Simulation summary

1. Mg4VO5 (I4/m), spins parallel: HSE06 computed band-gap energy 2.7 eV
2. cubic Hf3N4 (I-43d), -3% biaxial strain in the (110) plane: DD-r2SCANH+SOC computed band-gap energy 1.8 eV [measured: unstrained Hf3N4 (I-43d): band gap = 1.8 eV (at an unstated temperature, by x-ray absorption and emission)]
3. cubic Rb$_{3}$CrTe$_{4}$ (I$\bar{4}$3m, No. 217), -1% biaxial strain in the (001) plane: HSE12s computed band-gap energy 0.0 eV
4. chalcopyrite copper gallium telluride, +1% uniaxial strain along [110], other dimensions held: B1WC computed band-gap energy 1.2 eV [measured: unstrained CuGaTe2 (chalcopyrite, I-42d): band gap = 1.23 eV]
5. rhombohedral TlInB$_{2}$O$_{6}$ (R$\bar{3}$, No. 148), -1% biaxial strain in the (11-20) plane: HSE06@PBE computed band-gap energy 3.2 eV
6. Sc3InO6 (R3), on the lattice of Sc3VO6: evGW0@r2SCAN computed band-gap energy 6.4 eV
7. Sn2Ge3Se3Te2 (R-3m): HSE06 computed band-gap energy 0.2 eV
8. C10H10Br2CdN6O2 (P-1): GW (G0W0@r2SCAN) computed band-gap energy 4.8 eV
9. triclinic C$_{10}$H$_{12}$Sb$_{2}$O$_{4}$ (P$\bar{1}$, No. 2): DSH computed band-gap energy 5.7 eV
10. orthorhombic Cu$_{3}$AsS$_{4}$ (Pmm2, No. 25): r2SCAN computed band-gap energy 0.0 eV [measured: Cu3AsS4 (phase not stated): band gap = 1.24 eV (298 K)]
11. monoclinic InAg$_{2}$Sn$_{4}$ (C2/m, No. 12), on the lattice of PdAg2Sn4: HSE06 computed band-gap energy 0.0 eV
12. rhombohedral CsLuCl$_{2}$Br$_{2}$ (R3m, No. 160), at 2 GPa: HSE06@PBE computed band-gap energy 5.7 eV
13. GaSe2 (P1), +2.4% uniaxial strain along [100], other dimensions held: M08-HX computed band-gap energy 4.0 eV
14. tetragonal ordered Cd$_{0.25}$Zn$_{0.75}$O (P$\bar{4}$m2, No. 115), -1.5% biaxial strain in the (001) plane: PBE0 computed band-gap energy 2.5 eV [measured: Cd0.25Zn0.75O (alloy, P63mc): band gap = 2.46 eV (film, near-band-edge luminescence)]
15. tetragonal V$_{2}$RhPt (P4/mmm, No. 123): HSE06 computed band-gap energy 0.0 eV
16. trigonal BaZn$_{2}$Bi$_{2}$ (P$\bar{3}$m1, No. 164): r2SCAN computed band-gap energy 0.0 eV
17. tetragonal Au$_{3}$Ni$_{4}$Si (P4/mmm, No. 123), at 9 GPa: GAM computed band-gap energy 0.0 eV
18. monoclinic CoCu$_{6}$ (C2/m, No. 12): HSE06 computed band-gap energy 0.0 eV
19. BiGaO3 (R-3c): r2SCAN computed band-gap energy 2.8 eV
20. tetragonal BaLa$_{2}$FeS$_{5}$ (I4/mcm, No. 140), spins alternating (101) planes: revM06 computed band-gap energy 4.0 eV
21. orthorhombic TaMo$_{3}$Rh$_{2}$Co$_{2}$ (Fmm2, No. 42): PBEsol computed band-gap energy 0.0 eV
22. triclinic C$_{14}$H$_{10}$N$_{4}$O$_{4}$ (P$\bar{1}$, No. 2): DD-r2SCANH computed band-gap energy 6.5 eV
23. monoclinic ordered MoS$_{0.5}$Se$_{1.5}$ (Cm, No. 8): GFN1-xTB (tight binding) (remark: doubtful: it relaxed to a cell whose proportions differ from the given one's by over 8%) computed band-gap energy 0.8 eV
24. cubic vanadium dioxide (Fm$\bar{3}$m, No. 225): PBEsol+DMFT computed band-gap energy 0.4 eV [measured: VO2 (P21/c): band gap = 0.6 eV]
25. trigonal ordered MoS$_{0.5}$SeTe$_{0.5}$ (P3m1, No. 156), +3% biaxial strain in the (0001) plane: LDA (remark: doubtful: the gap is so narrow that the bands may be crossed or inverted) computed band-gap energy 0.0 eV
26. BiO2 (C2/c), +1% biaxial strain in the (001) plane: HSE06 computed band-gap energy 2.2 eV [measured: unstrained BiO2 (C2/c): optical gap = 2.0 eV (at an unstated temperature)]
27. HfZrVSe6 (R3), on the lattice of HfZrVS6: rVV10 computed band-gap energy 0.0 eV
28. orthorhombic Ta$_{2}$MoO$_{8}$ (Cmm2, No. 35), +0.8% biaxial strain in the (100) plane: PBEsol computed band-gap energy 1.3 eV
29. orthorhombic Cr$_{3}$Fe$_{5}$ (Cmmm, No. 65): optPBE-vdW (remark: doubtful) computed band-gap energy 0.0 eV
30. ZnPd2Ag (Fm-3m): HSE06 computed band-gap energy 0.0 eV
31. orthorhombic YPdGeSi (Cmcm, No. 63), +1.5% biaxial strain in the (010) plane: MS0 computed band-gap energy 0.0 eV
32. tetragonal Cs$_{4}$KCuO$_{2}$Te (P4/mmm, No. 123), on the lattice of Cs4KCuO2Se: DD-r2SCANH computed band-gap energy 3.0 eV